compound & space group & system & functional & computed smallest direct gap [eV] & measured \\
\hline
CdHgBr2I2 & No. 115 & +0.5% uniaxial strain along [110] & B3LYP & 2.453 & - \\
CdZn3O4 & No. 8 & +2.4% biaxial strain in the (001) plane & PBEsol+D3 & 0.370 & CdZn3O4 (alloy, P63mc): band gap 2.46 eV (film, near-band-edge luminescence) \\